Calculated properties

With hybrid DFT (HSE06), we obtain for a GeSi2N4(010) slab (P2_1/m) (slab thickness = 4.4 Å) an electron affinity of 4.82 eV.
With PBE+D3, we obtain for an In3Al2GaN6(010) slab (Cm) (slab thickness = 5.0 Å) an electron affinity of 4.38 eV.
Calculations on a beta-trisilicon tetranitride(0001) slab (slab thickness = 5.9 Å) with DFT-PBE yield an electron affinity of 3.88 eV. Experimentally, Si3N4 (amorphous) has an electron affinity of 2.1 eV.
With DFT-PBEsol, we obtain for neutral Mg on the I site (Mg_I) in a sheet of MgI2 (magnesium diiodide) (36-atom supercell) an electron affinity of 3.09 eV.
With HSE06@PBE, we obtain for an In3Al3SbP2As3(10-10) slab (P31m) (slab thickness = 18.6 Å) an electron affinity of 3.62 eV.
With HSE06@PBE, we obtain for a Pb3SSeTe(11-20) slab (P3m1) (slab thickness = 4.3 Å) an electron affinity of 3.12 eV.
With DFT (LDA), we obtain for an orthorhombic stannous sulfide(010) slab (Pnma) (slab thickness = 10.1 Å) (remark: doubtful) an electron affinity of 4.41 eV. In experiments on SnS (Pnma), the electron affinity is 3.65 eV (single crystal, 300 K, XPS and IPES).
With hybrid DFT (HSE06), we obtain for a Ge2N2O(110) slab (Imm2) (slab thickness = 11.8 Å) an electron affinity of 4.72 eV.
Calculations on a 2D slab of ordered Zr0.75Hf0.25Se2 (Pmm2) (2L) with PBE+D3(BJ) (remark: doubtful) yield an electron affinity of 5.10 eV.
Calculations on a (10-10)-oriented surface of ZnO (zinc monoxide) (slab thickness = 11.2 Å) with hybrid DFT (HSE06) yield an electron affinity of 4.44 eV. When it is measured, the electron affinity is 4.6 eV ((10-10) face).
Calculations on a rhombohedral germanium(II) selenide(11-20) slab (slab thickness = 15.7 Å) with TPSS yield an electron affinity of 4.16 eV. In experiments on GeSe (Pnma), the electron affinity is 4.27 eV (ionisation energy less the band gap).
Calculations on an ordered Ga0.2Al0.8As(100) slab (Imm2) (slab thickness = 4.0 Å) with DFT-PBEsol yield an electron affinity of 3.75 eV.
Calculations on a zinc-blende cadmium(II) selenide(110) slab (slab thickness = 10.8 Å) with DFT (LDA) yield an electron affinity of 4.62 eV. Experimentally, CdSe (P63mc) has an electron affinity of 4.95 eV (approximate value).
Calculations on a 2D slab of rhombohedral tungsten(IV) sulfide (1 ML) with DFT (LDA) yield an electron affinity of 3.95 eV.
With HSE06@PBE, we obtain for a 2D slab of ordered W0.5Mo0.5STe (Cm) (2L) an electron affinity of 3.53 eV.
With optB88-vdW, we obtain for a cotunnite-type strontium dihydride(001) slab (slab thickness = 10.8 Å) an electron affinity of 1.50 eV.
Calculations on a 2D slab of SnPtSe4 (C2/m) (1 ML) with SCAN yield an electron affinity of 4.66 eV.
With HSE06@PBE, we obtain for a 2D slab of orthorhombic germanium(II) sulfide (2L) an electron affinity of 3.19 eV. As measured, GeS (Pnma) has an electron affinity of 4.11 eV (photoemission ionisation energy minus band gap).
With DFT (LDA), we obtain for an ordered Zr0.5Ti0.5O2(110) slab (C2/m) (slab thickness = 7.4 Å) an electron affinity of 4.11 eV.
Calculations on a Pb3S2Se(11-20) slab (P-3m1) (slab thickness = 8.6 Å) with hybrid DFT (HSE06) yield an electron affinity of 3.15 eV.
With HSE03, we obtain for a sheet of PbBr2 (P63mc) (1 layer) an electron affinity of 4.10 eV.
With HSE03, we obtain for an ordered InP0.5As0.5(11-20) slab (P3m1) (slab thickness = 8.6 Å) an electron affinity of 3.83 eV.
Calculations on the (100) surface of orthorhombic MgSiN2 (Pna21) (13.3 Å film) with PBE0@PBE yield an electron affinity of 1.89 eV.
Calculations on a TiSiC2(11-20) slab (P3m1) (slab thickness = 9.7 Å) with hybrid DFT (HSE06) yield an electron affinity of 2.91 eV.